FeNdTe3 (P4/nmm, No. 129)
functional: r2SCAN+rVV10
V/N: 29 Å³/atom

B8Zr (C2/m, No. 12)
functional: r2SCAN meta-GGA
V/N: 8 Å³/atom

Ta2NiO4Se2 (C2/c)
functional: r2SCAN meta-GGA
V/N: 16 Å³/atom

CoSnSi2 (P-3)
functional: r2SCAN meta-GGA
V/N: 17 Å³/atom

YCuAlP (R3m)
functional: r2SCAN+rVV10
V/N: 20 Å³/atom

GeSTe (P21/c, No. 14)
functional: r2SCAN+rVV10
V/N: 29 Å³/atom

Co5Y (Imma, No. 74)
functional: r2SCAN meta-GGA
V/N: 14 Å³/atom
expt.: Co5Y (P6/mmm): volume = 14.06 Å³/atom (diffraction)

Bi2SeSi2 (R-3m, No. 166)
functional: r2SCAN+rVV10
V/N: 26 Å³/atom

CCuGe (P3, No. 143)
functional: r2SCAN meta-GGA
V/N: 15 Å³/atom

CCr2Mg (P-3m1, No. 164)
functional: r2SCAN meta-GGA
V/N: 13 Å³/atom

F8IY (P-1, No. 2)
functional: r2SCAN+rVV10
V/N: 14 Å³/atom

NbCrPt5 (C2/m)
functional: r2SCAN meta-GGA
V/N: 15 Å³/atom